First-principles data

Task: estimate the PBEsol result for AlCa3O in Pm-3m.
Answer: volume 22 Å³/atom

Task: estimate the HSE06 result for Sn3Si4Ge2C3 in Cm.
Answer: enthalpy of formation 0.5 eV atom⁻¹

Q: What does MS1 give for Nb3Ta3Zr2O12 in P1?
A: The direction-averaged hole mass mh (harmonic mean) is 2.437 m_e and the alloy formation enthalpy from the R-3 parent compounds ZrNb3O6 and ZrTa3O6 is -3.238 meV atom⁻¹.

Q: What does PET-MAD-S 1.6 (machine-learned potential) give for Ga3InP2As2 in R3m?
A: The mean κ_lat (T = 300 K) is 18.73 W/m-K, the 300 K lattice thermal conductivity (LTC) transverse to the c axis is 21.62 W/m-K, the c-axis lattice thermal conductivity at 300 K is 12.96 W/m-K and the isotropic average of the lattice thermal conductivity tensor at 300 K in the absence of isotopic disorder is 19.00 W/m-K.

Task: estimate the PBEsol result for ZnCo2Sc3 in P4/mmm.
Answer: calculated electronic band gap 0.0 eV

Task: estimate the PET-OMAD-S (machine-learned potential) result for TiGe in P213.
Answer: enthalpy of formation -0.6 eV atom⁻¹

Q: What does r2SCAN+D3(BJ) give for BaIn2O4 in Fd-3m (at 6 GPa)?
A: The volume is 15 Å³/atom.
Experiment gives BaIn2O4 (P21/c) at ambient pressure a volume of 14.68 Å³/atom (diffraction).

Task: estimate the LDA result for HfAg2P2 in P-3m1.
Answer: volume 17 Å³/atom

Task: estimate the PET-OMat-S (machine-learned potential) result for WMoNi2Ge4Si4 in C222.
Answer: volume 14 Å³/atom

Task: estimate the r2SCAN+D3(BJ)-ATM result for Cu3SrS3O in Pm (remark: doubtful: the cell and its end members may not have kept one structure).
Answer: alloy formation enthalpy from the Cmmm parent compounds SrCu3O4 and SrCu3S4 63.29 meV atom⁻¹

Task: estimate the r2SCAN result for Zn2STe in R3m (biaxially strained by +2% in the (10-10) plane).
Answer: volume 25 Å³/atom

Q: What does r2SCAN give for AlZnAu2Li in P3m1?
A: The mass density is 9.686 g cm⁻³, the mean nearest-neighbour distance is 2.545 Å, the lattice constant a is 4.332 Å, the c-axis lattice parameter is 5.202 Å and the mean bond length between the Li site and its 12 nearest neighbours is 2.869 Å.

Q: What does r2SCAN give for LuSi in Cmcm?
A: The electron-phonon interaction constant lambda is 0.272 and the conduction-electron mean free path at 300 K is 9.279 nm.

Task: estimate the SCAN result for GaAl2B2P5 in Imm2 (on the lattice of GaAl2B2As5).
Answer: calculated smallest valence-to-conduction band gap at the same k-point 1.022 eV

Task: estimate the PBEsol result for TaCrC in P3m1 (+0.75% biaxial strain in the (11-20) plane).
Answer: electronic density of states near the Fermi level (within about 0.2 eV) 0.442 states/eV per atom, average vF 3.908 10⁵ m/s, energy difference ΔE with respect to the unstrained lattice 2.273 meV atom⁻¹ and direction-averaged in-plane stress σip (positive for tension) 4.080 GPa

Q: What does MACE-MPA-0 (machine-learned potential) give for Sr3PtO4 in I4/mmm (remark: without LO-TO splitting)?
A: The highest Γ-point phonon frequency is 583 cm-1.